MS1 gives As substituting for O (site 5 of 5) in BaTiO3 (C2221) (1 in 18) a calculated max. energy gap near E<sub>F</sub> of 0.394 eV and a calculated electronic gap between occupied and empty levels of 0.000 eV. In experiments on undoped BaTiO3 (P4mm), the band gap is 3.2 eV.
OFR2 gives orthorhombic Nb<sub>2</sub>MoGe<sub>6</sub> (C222, #21) a calculated energy gap of 0.00 eV.
DFT-HSE06 gives a (100)-oriented tetragonal SrFeB surface (P4/nmm, #129) (7.4-Å-thick slab) (remark: doubtful: it includes the strain energy of another functional's geometry) a specific surface energy of 1.20 J/m2.
r2SCAN+rVV10 gives rhombohedral CrNbCN (R3m, #160) a density of states within about 0.4 eV of the Fermi energy of 0.205 states/eV per atom, a spin polarisation in the vicinity of the Fermi level of -61.32 % and a max. atomic spin moment m<sub>s</sub> of 2.237 Bohr magnetons.